- CdHg3STe3 (Amm2), -0.8% biaxial strain in the (001) plane: GGA-PBEsol (remark: without LO-TO splitting) highest phonon wavenumber at q = 0 (without LO–TO splitting) 221 cm-1
- Co1 Cr1 Fe1 Sn1 (F-43m): HISS (remark: doubtful; without LO-TO splitting) highest phonon wavenumber at q = 0 (without LO–TO splitting) 220 cm-1
- Cd1 Se3 Te1 Zn3 (P3m1): PET-OMat-S (machine-learned potential) (remark: without LO-TO splitting) highest phonon wavenumber at q = 0 (without LO–TO splitting) 211 cm-1
- Al1 N3 Sc2 (I4/mmm), uniaxial strain ∥ [001]: +0.75%: r²SCAN (remark: without LO-TO splitting) highest phonon wavenumber at q = 0 (without LO–TO splitting) 728 cm-1
- Ir3 Li3 Si2 Sn1 Ti3 (Imm2), +0.75% (100) biaxial strain: HSE (remark: without LO-TO splitting) highest phonon wavenumber at q = 0 (without LO–TO splitting) 490 cm-1
- As1 Nb4 P3 (C2), +1.5% (001) biaxial strain, out-of-plane dimension fixed: PET-OMat-S (machine-learned potential) (remark: without LO-TO splitting) highest phonon wavenumber at q = 0 (without LO–TO splitting) 361 cm-1
- Ga1 Na1 Se1 Te1 (I212121): SevenNet-0 (machine-learned potential) (remark: without LO-TO splitting) highest phonon wavenumber at q = 0 (without LO–TO splitting) 221 cm-1
- α-silver gallium oxide (R-3m), uniaxial strain ∥ [0001]: -3%: r²SCAN (remark: without LO-TO splitting) highest phonon wavenumber at q = 0 (without LO–TO splitting) 711 cm-1 [experiment: unstrained AgGaO2 (3-layer polytype, R-3m): highest zone-centre phonon = 674 cm⁻¹ (powder, Raman)]
- Ba4 O3 (P-43m), +2.4% (111) biaxial strain: r²SCAN (remark: without LO-TO splitting) highest phonon wavenumber at q = 0 (without LO–TO splitting) 322 cm-1
- Cu2 Ga1 Zr1 (Fm-3m), uniaxial strain ∥ [111]: -2.25%: HSE (remark: without LO-TO splitting) highest phonon wavenumber at q = 0 (without LO–TO splitting) 224 cm-1
- B4 V1 Zr1 (Immm): GGA-PBEsol (remark: without LO-TO splitting) highest phonon wavenumber at q = 0 (without LO–TO splitting) 875 cm-1
- ε-titanium monoxide, -1.6% (10-10) biaxial strain: HSE (remark: without LO-TO splitting) highest phonon wavenumber at q = 0 (without LO–TO splitting) 618 cm-1